Computed values

BLYP run on trigonal Ti6N2O (P-31m) (remark: doubtful: it includes the strain energy of another functional's geometry) finished: ΔHf = -1.5 eV/atom
RPA@PBEsol run on MnWB4 (Immm) (remark: doubtful: it includes the strain energy of another functional's geometry) finished: ΔHf = -0.2 eV/atom
DFT-r2SCAN run on rhombohedral InAg2TlCl6 (R-3) finished: ΔHf = -1.1 eV/atom
SevenNet-l3i5 (machine-learned potential) run on tetragonal RuSrBa2O6 (I4/m) (remark: not the ground state) finished: ΔHf = -2.1 eV/atom
AM05 run on tetragonal Au5YAs (P4/mmm) (remark: doubtful: it includes the strain energy of another functional's geometry) finished: ΔHf = -0.3 eV/atom
DFT (LDA) run on CaNi3Zn2 (P6/mmm) finished: ΔHf = -0.3 eV/atom
rev-vdW-DF2 run on Mg2In2S3Te2 (P-3m1) finished: ΔHf = -0.9 eV/atom
DFT-HSE06 run on orthorhombic AlVTi2N2 (Imm2) (remark: doubtful: it includes the strain energy of another functional's geometry) finished: ΔHf = -1.0 eV/atom
MACE-MPA-0 (machine-learned potential) run on orthorhombic TiCdO3 (Cmc2_1) finished: ΔHf = -2.3 eV/atom; vs measured: TiCdO3 (R-3): formation enthalpy -1231 kJ/mol (298 K, Barin's thermochemical tables)
DFT-PBEsol run on tetragonal AlBaLiSb2 (I-4m2) finished: ΔHf = -0.7 eV/atom
DFT-r2SCAN run on tetragonal ordered AlP0.25Sb0.75 (P-4m2) finished: ΔHf = -0.3 eV/atom
BEEF-vdW run on tetragonal Sc2Te (I4/mmm) finished: ΔHf = -0.7 eV/atom
DFT-PBEsol run on trigonal Al2BaSi2O8 (P-3) finished: ΔHf = -3.1 eV/atom; vs measured: Al2BaSi2O8 (phase not stated): formation enthalpy -4222.1 kJ/mol (298 K)
optPBE-vdW run on monoclinic PbMg2I6 (C2/m) finished: ΔHf = -1.3 eV/atom
DFT-r2SCAN run on BaSrZr2O6 (Imm2) finished: ΔHf = -3.6 eV/atom
DFT-HSE06 run on rhombohedral B5N2As3 (R3m) finished: ΔHf = 0.1 eV/atom
PET-OMAD-S (machine-learned potential) run on TiNb2Mo3 (P4/mmm) finished: ΔHf = -0.1 eV/atom
DFT-PBEsol run on trigonal Al2Ga3TlN6 (P3m1) finished: ΔHf = -0.6 eV/atom
DFT-r2SCAN run on Sr2Cd2In6O12Te (Fmm2) finished: ΔHf = -1.7 eV/atom
PET-OMat-S (machine-learned potential) run on monoclinic Ga3Mg6Si2Ge (C2) finished: ΔHf = -0.1 eV/atom
DFT-PBEsol run on monoclinic AlZnPt3Ca (P2/m) finished: ΔHf = -0.8 eV/atom
DFT-PBEsol run on Ca2PdCu (Fm-3m) finished: ΔHf = -0.3 eV/atom
PET-MAD-S 1.6 (machine-learned potential) run on tetragonal ordered CdS0.25Se0.75 (P-4m2) finished: ΔHf = -0.8 eV/atom
PET-OMat-S (machine-learned potential) run on monoclinic Sc2InYB2N6 (Cm) finished: ΔHf = -0.9 eV/atom
r2SCAN+SOC run on tetragonal PtRh2Ir (I4/mmm) finished: ΔHf = 0.0 eV/atom
DFT-HSE06 run on tetragonal AuV8 (I4/mmm) finished: ΔHf = -0.1 eV/atom
DFT (LDA) run on rhombohedral Mo2VTiO6 (R3) (remark: doubtful: it includes the strain energy of another functional's geometry) finished: ΔHf = -2.4 eV/atom
PET-OMAD-S (machine-learned potential) run on Ge4S2SeTe (Cm) finished: ΔHf = -0.2 eV/atom
PET-MAD-S 1.6 (machine-learned potential) run on ZrGe5Ta2C2 (I4/mmm) finished: ΔHf = 0.8 eV/atom
DFT-r2SCAN run on Li2YSbTe3Se (Pm) finished: ΔHf = -1.1 eV/atom
PET-MAD-S 1.6 (machine-learned potential) run on Y4AsBi3 (Cmmm) finished: ΔHf = -1.3 eV/atom
DFT-r2SCAN run on tetragonal Sn2CdMgP4 (I-4) finished: ΔHf = -0.3 eV/atom